DFT results

| Compound | Space group | Case | Method | Remark | Result | experimental value |
|---|---|---|---|---|---|---|
| SnSb2Te4 | R-3m, No. 166 | - | LDA | - | volume 31.2 Å³ per atom | volume 31.94 Å³/atom (diffraction) |
| LiCaSn | P-6m2 | Cd substituting for Li (3-fold site), 1 in 12 | PBEsol | - | substitution energy -0.15 eV | - |
| Zr3GeSi2N8 | Pm, No. 6 | - | MS2 | doubtful | hole mass (harmonic mean over directions) 1.550 m_e | - |
| Fe2Co3Ni3 | P-4m2 | - | PET-OMat-S (machine-learned potential) | - | shear modulus (Hill average) 87.05 GPa; Young's modulus (Hill average) 224.0 GPa; elastic constant C11 235.6 GPa; elastic constant C12 135.6 GPa; elastic constant C13 149.3 GPa; elastic constant C33 237.7 GPa | - |
| Pb2ZrTiO6 | Pm | neutral O vacancy (next to 1 Zr), 30-atom cell | PBEsol | - | largest shift of a host atom 0.646 Å | - |
| In | I4/mmm, No. 139 | (001) surface, 11.6 Å thick film | PBE | - | surface energy 0.38 J/m² | In (I4/mmm): mean surface energy 0.63 J/m² (generally measured just below the melting point) |
| NiRuHf2 | P4/mmm, No. 123 | (110) surface, 6.7 Å thick film | PBEsol | - | work function 4.19 eV | - |
| CuBi | P63/mmc, No. 194 | neutral point defect Bi_Cu, 32-atom simulation cell | r²SCAN+rVV10 | - | density of states within about 0.4 eV of the Fermi level 0.420 states/eV per atom | - |
| SnCo2V | Fm-3m, No. 225 | - | PBE | - | volume 13.6 Å³ per atom | volume 13.46 Å³/atom (diffraction) |
| Se | P3121, No. 152 | point defect Cl_Se, 11.1% Cl substitution | PBE+D3(BJ) | - | lattice constant c 5.145 Å; mean distance from the doped site to its 2 nearest neighbours 2.817 Å; change in volume per atom 0.767 % | - |
| Al2Ti | Cmmm, No. 65 | point defect Nb_Ti, 1/12 substitution | PET-MAD-S 1.6 (machine-learned potential) | - | substitution energy 0.19 eV | - |
| WSSe | P-6m2, No. 187 | point defect Br_Se, 1/8 substitution | PBEsol | doubtful: it includes the strain energy of another functional's geometry | substitution energy 1.08 eV | - |
| GaAlSb2 | R3m | (11-20) surface, 6.5 Å film | PBEsol | - | mean distance to the nearest neighbour 2.651 Å; distance between the film's outermost nuclei 4.890 Å; shortest distance between two atoms 2.637 Å | - |
| WVS3Se | P3m1 | neutral Se vacancy, 24-atom cell, from the pure elements | r²SCAN | doubtful: it includes the strain energy of another functional's geometry | formation energy 2.46 eV | - |
| HfSSe | - | neutral point defect V_Se in a sheet, 36-atom simulation cell | LDA | - | work function 5.09 eV | - |
| ZnGeN2 | P3m1, No. 156 | point defect Sb_Ge, 1/9 substitution | PBEsol | doubtful: the moment doesn't fit the electron count, so bands are partly filled on this k-mesh | net spin moment of the cell 0.755 μB; largest spin moment on one atom 0.119 μB | - |
| GaAl | Pm | - | PBEsol | - | lattice constant a 4.888 Å; lattice constant b 3.015 Å; lattice constant c 9.432 Å | - |
| tetragonal TlInTe2 | I4/mcm | - | r²SCAN | - | volume 33.8 Å³ per atom | volume 32.28 Å³/atom (diffraction) |
| Mo3S4SeTe | Cm, No. 8 | - | r²SCAN+D3(BJ) | - | volume 19.7 Å³ per atom | - |
| NbTaPN | P1, No. 1 | - | PBEsol | - | energy of mixing from TaNbP2 and TaNbN2 in the Imm2 structure 352.5 meV/atom | - |
| ScYN2 | C2/m, No. 12 | (010) surface, 8.3 Å thick film | PBE | - | ionization energy 2.47 eV | - |
| O1-CoO2 | P-3m1 | sheet, 1 layer | PBE+D3(BJ) | - | calculated band gap 0.00 eV | - |
| AlTaHfC | P-3m1, No. 164 | point defect O_C (next to 6 Ta), 1/8 substitution | LAK | doubtful: it includes the strain energy of another functional's geometry | substitution energy -0.51 eV | - |
| TiSSe | - | neutral Se vacancy in a sheet, 36-atom cell | LDA | doubtful | work function 5.50 eV | - |